Pt2Pd2GeSi3 [Pm], -1.5% equibiaxial strain in (001) | GGA-PBEsol | D(E) averaged from about 0.2 eV below to about 0.2 eV above E_F: 0.265 states/eV per atom
HfZrO4 [R-3m] | LAK | theoretical band gap: 4.2 eV
cubic SrSnO3 [Pm-3m] | GGA-PBE | electron effective mass m*: 0.18 m₀
B1 InN, -1.5% equibiaxial strain in (001) | SevenNet-0 (machine-learned potential) | min. optical phonon freq. at Γ (imag. as negative): 158.1 cm⁻¹
CuZr [R-3m] | GGA-PBE (remark: doubtful: it includes the strain energy of another functional's geometry) | total energy with respect to the Cm structure: 298.1 meV/atom
Cr2Tl [I4/mmm] | GGA-PBEsol | enthalpy of formation: 0.6 eV atom⁻¹
In2GaP2As [P3m1], constrained to the In2GaP2Sb lattice | GGA-PBEsol | Voigt–Reuss–Hill shear modulus: 33.02 GPa | E_Hill: 80.09 GPa | C11: 95.14 GPa | C12: 24.72 GPa | C13: 18.65 GPa | C33: 103.7 GPa
rock salt CrN [Fm-3m] | GGA-PBE (remark: not the ground state; doubtful) | enthalpy of formation: -0.3 eV atom⁻¹; vs expt.: formation enthalpy -117 kJ/mol (298 K, Kubaschewski thermochemical tables)
alpha-Sn [Fd-3m], -1.6% strain applied along the [001] axis | PET-OMAD-S (machine-learned potential) | atomic volume: 35 A^3/atom; vs expt.: unstrained Sn (Fd-3m): volume 34.19 Å³/atom (diffraction)
cubic SrRuO3 [Pm-3m] | revTPSS | D(E) averaged from about 0.2 eV below to about 0.2 eV above E_F: 1.008 states/eV per atom | largest single-site spin moment (m_max): 0.000 Bohr magnetons; vs expt.: SrRuO3 (Pnma): ordered moment 1.4 μB (for Ru, neutron powder diffraction)
murashkoite (FeP), +3.38% [010]/[001] shear strain | GGA-PBEsol | theoretical band gap: 0.0 eV
L12 MnNi3 [Pm-3m], -0.75% biaxial strain in the (001) plane | SevenNet-l3i5 (machine-learned potential) | energy difference ΔE with respect to the unstrained lattice: 0.771 meV/atom | direction-averaged in-plane stress σ_ip (positive for tension): -1.483 GPa